3R-WS2 (space group R3m), +6.75% shear strain between [11-20] and [0001] by vdW-DF-cx (remark: without LO-TO splitting) → highest-frequency Γ mode without LO–TO splitting 432 1/cm [observed: unstrained WS2 (P63/mmc): highest zone-centre phonon = 438.3 cm⁻¹ (powder, 300 K, infrared reflectance)]
Pd1 Se2 Te3 (space group P2/m, no. 10) by r2SCAN (remark: doubtful: the cell and its end members may not have kept one structure) → energy of mixing ΔE_mix (reference states: PdTe5 and PdSe5, both in space group P2/m) -32.13 meV per atom